Computed values

1. PbSi4C5 in R3m: PET-MAD-S 1.6 (machine-learned potential) VRH shear modulus G 127.2 GPa, modulus of elasticity (Hill average) 307.9 GPa, elastic constant C11 385.3 GPa, elastic constant C12 99.78 GPa, elastic constant C13 69.65 GPa, elastic constant C33 347.4 GPa
2. Cd2PtZn in P4/mmm, -3.6% (001) biaxial strain: GGA-PBEsol strain along the (001) plane normal 4.733 %
3. ordered In0.75Ga0.25Se in Pm, -1.2% [100] uniaxial strain: PET-OMat-S+D3(BJ) (machine-learned potential) strain energy per atom 0.723 meV atom⁻¹, uniaxial tensile stress (negative in compression) -0.693 GPa
4. ordered WS0.25Se1.75 in Pm: DFT-LDA (remark: doubtful: the k-points may have missed a band edge, or a crossing of bands) calculated E_gap 0.8 eV
5. In6P5As in P3m1: PBE+D3 calculated smallest direct gap 0.171 eV
6. Sn11VO24 in Pmm2, on the lattice of Zr11VO24: GGA-PBE avg. NN distance r_NN 2.014 Å, average Sn-site bond length (first coordination sphere) 2.222 Å
7. TlSe in P63/mmc, from an initial WZ structure: r²SCAN mean atomic volume 33 A^3/atom; vs expt.: TlSe (I4/mcm): volume 28.02 Å³/atom (diffraction)
8. zinc-blende MoN: DFT-LDA D(E) averaged from about 0.2 eV below to about 0.2 eV above E_F 0.998 states/eV per atom, Fermi-surface average of v_F 3.976 10⁵ m/s, relative energy E_rel vs. the WC-type polymorph 326.3 meV atom⁻¹
9. MgCd4Zn3O8 in Pm, +2.4% [001] uniaxial strain: DFT-LDA mean atomic volume 13 A^3/atom
10. Au3In2Sn3 in Pm, -2.4% (010) biaxial strain: GGA-PBE longest Sn bond length in the first coordination shell 3.324 Å
11. CaZn3O4 in Cm: GGA-PBE mean atomic volume 14 A^3/atom
12. MgZnSi2O6 in R3, +1.5% biaxial strain in (10-10), no Poisson relaxation: MACE-MPA-0 (machine-learned potential) strain energy per atom 4.938 meV atom⁻¹, ⟨σ_∥⟩ (tension positive) 5.479 GPa
13. Sr2TiSnO6 in P4/mmm, under 4 GPa: GGA-PBE mean atomic volume 13 A^3/atom
14. FePtPdNi in Pmmm, -1% uniaxial strain along [010]: DFT-LDA D(E) averaged from about 0.2 eV below to about 0.2 eV above E_F 0.923 states/eV per atom, Fermi-surface average of v_F 3.036 10⁵ m/s, spin polarisation in the vicinity of the Fermi level -55.16 %, largest local spin magnetic moment μ_spin 3.112 μ_B
15. In3AlP2As2 in Cm, -2% (001) biaxial strain: vdW-DF-C09 electron band mass 0.07 mₑ
16. RhPd in P4/mmm: GGA-PBE min. optical phonon freq. at Γ (imag. as negative) 167.1 cm^-1